Computed values

L12 La3In (Pm-3m, cubic)
functional: MACE-MPA-0 (machine-learned potential)
bulk elastic modulus: 37 GPa

CdHgZn2S4 (P3m1)
functional: Stillinger-Weber (force field)
bulk elastic modulus: 83 GPa

Sr2TiPbO6 (P4/mmm)
functional: MACE-MPA-0 (machine-learned potential)
bulk elastic modulus: 136 GPa

Ti4VCrC4 (C2/m, monoclinic)
functional: SevenNet-0 (machine-learned potential)
bulk elastic modulus: 115 GPa

LiBiF4 (R-3m, rhombohedral)
functional: PBE+D3
bulk elastic modulus: 50 GPa

ordered Sn0.25Ge0.125Si0.625 (Cmm2, orthorhombic)
functional: GFN1-xTB (tight binding)
bulk elastic modulus: 71 GPa

YZrPt4 (F-43m, cubic)
functional: PET-OMat-S (machine-learned potential)
bulk elastic modulus: 178 GPa

Heusler Ru2FeSn
functional: r²SCAN
bulk elastic modulus: 218 GPa

Zr3NbN4 (Pm-3m, cubic)
functional: SevenNet-l3i5 (machine-learned potential)
bulk elastic modulus: 252 GPa

fcc hafnium
functional: PET-MAD-S 1.6 (machine-learned potential)
bulk elastic modulus: 76 GPa
lab value: Hf (phase not stated): bulk modulus = 109 GPa (298 K, isothermal)

TaWS4 (P-6m2)
functional: PBE+D3(BJ)
bulk elastic modulus: 63 GPa

In3PAs2 (Imm2, orthorhombic)
functional: GFN1-xTB (tight binding)
bulk elastic modulus: 58 GPa

ScCo4Al8 (I4/mmm, tetragonal)
functional: PET-OMat-S (machine-learned potential)
bulk elastic modulus: 128 GPa

Co2Ni3Si10 (Immm, orthorhombic)
functional: MACE-MPA-0 (machine-learned potential)
bulk elastic modulus: 187 GPa

LuAg2GaO4 (P-1), P-1 order
functional: MACE-MPA-0 (machine-learned potential)
bulk elastic modulus: 123 GPa

In2CN (P4/mmm, tetragonal)
functional: PET-MAD-S 1.6 (machine-learned potential)
bulk elastic modulus: 158 GPa

zinc-blende SiGe (F-43m)
functional: MACE-MPA-0 (machine-learned potential)
bulk elastic modulus: 75 GPa

rock-salt zirconium nitride (Fm-3m, cubic)
functional: GGA-PBEsol
bulk elastic modulus: 270 GPa
lab value: bulk modulus = 248 GPa

alpha-iron
functional: MACE-MPA-0 (machine-learned potential)
bulk elastic modulus: 204 GPa
lab value: bulk modulus = 167 GPa (α (bcc), 300 K)

alpha-cesium chloride
functional: SevenNet-0 (machine-learned potential)
bulk elastic modulus: 13 GPa
lab value: bulk modulus = 18 GPa (static compression)

RhNi5Al6 (P4/mmm)
functional: MACE-MPA-0 (machine-learned potential)
bulk elastic modulus: 176 GPa

Ga5Al3P4As4 (R3m, rhombohedral)
functional: MACE-MPA-0 (machine-learned potential)
bulk elastic modulus: 80 GPa

ilmenite-type NaNbO3 (R-3)
functional: MACE-MPA-0 (machine-learned potential)
bulk elastic modulus: 68 GPa
lab value: NaNbO3 (Pbcm): bulk modulus = 157.5 GPa (298 K)

MnPt3Ni2 (P2/m, monoclinic)
functional: PET-OMat-S (machine-learned potential)
bulk elastic modulus: 185 GPa

Ga5AlSb6 (P31m, trigonal)
functional: PET-OMat-S (machine-learned potential)
bulk elastic modulus: 44 GPa

ordered HgSe0.5S0.5 (P-4m2, tetragonal), using the Cd2SeS cell parameters
functional: GGA-PBEsol
bulk elastic modulus: 63 GPa

K (Im-3m)
functional: GGA-PBE
bulk elastic modulus: 4 GPa
lab value: bulk modulus = 3.1 GPa (bcc, 298 K)

PtNiAl3 (P3m1, trigonal)
functional: PET-OMat-S (machine-learned potential)
bulk elastic modulus: 140 GPa

ScCu2InO4 (P-3m1)
functional: GGA-PBE
bulk elastic modulus: 128 GPa

GaAlNP (P3m1, trigonal)
functional: PET-OMAD-S (machine-learned potential)
bulk elastic modulus: 110 GPa

ThAl (Cmcm)
functional: r²SCAN
bulk elastic modulus: 72 GPa

δ-hafnium nitride
functional: GGA-PBE
bulk elastic modulus: 273 GPa
lab value: bulk modulus = 306 GPa (rock salt)